crystal  symmetry  functional  result  observed
Ba₃MgNb₂O₉  P3̄m1  revPBE  ion-clamped dielectric constant 4.79  -
L21 Ni₂ZrAl  -  DFT-PBE  a-axis lattice constant 6.131 Å  a = 6.12 Å
B1 BaTe  -  DFT (LDA)  cell volume per atom 40 Å^3/atom  volume 42.62 Å³/atom (diffraction)
zircon-type LuVO₄  I4₁/amd  rVV10  calculated band gap 2.8 eV  band gap 3.87 eV (luminescence excitation spectra)
hexagonal Pd₂Si  -  LAK  magnetization M 0.0 μB per atom  -
antimonselite (Sb₂Se₃)  -  vdW-DF2  a-axis lattice constant 12.883 Å; unit cell dimension b 4.184 Å; unit cell dimension c 12.195 Å  a = 11.68 Å (300 K, on the paper's own axes)
γ'-MoC  P63/mmc  r²SCANh  elastic stiffness constant C33 535 GPa; elastic stiffness constant C44 137 GPa; elastic stiffness constant C66 203 GPa  -
MnNi  P4/mmm  r²SCAN+D3  magnetization M 2.4 μB per atom  -